Simulation summary

| Formula | Space group | System | Functional | Mean atomic volume [Å^3/atom] | observed |
|---|---|---|---|---|---|
| PdZrSi | Pnma, orthorhombic | under 4 GPa | HISS | 15.9 | - |
| Ta5Sb | P-62m | - | LDA | 17.8 | - |
| tantalum phosphide (TaP) | P63/mmc, hexagonal | - | GGA-PBEsol | 18.8 | - |
| WNb10 | C2/m | - | GGA-PBEsol | 17.3 | - |
| PtSSe | R-3m | R-3m order with 38% unlike pairs | rev-vdW-DF2 | 20.4 | - |
| Zn4Hg3Te7 | R3m, rhombohedral | (0001) plane strained biaxially by -3% | GGA-PBEsol | 29.6 | - |
| C7H3ClN2O2 | P-1, triclinic | +1.6% [010] uniaxial strain | HSE06+D3 | 12.7 | unstrained C7H3ClN2O2 (P-1): volume 12.91 Å³/atom (294 K, diffraction) |
| WSnO4 | P213 | - | r²SCAN | 16.5 | WSnO4 (Pnna): volume 13.65 Å³/atom (diffraction) |
| Cd4Sb2Te | I4/mmm | - | BEEF-vdW | 35.2 | - |
| Ni2CrMg5O8 | P4/mmm, tetragonal | - | SevenNet-0 (machine-learned potential) | 9.6 | - |
| BaSb | C2/m, monoclinic | - | SCAN+rVV10 | 39.6 | - |
| In2Ni5 | Cccm, orthorhombic | (001) plane strained biaxially by +3% | HSE12s | 13.7 | - |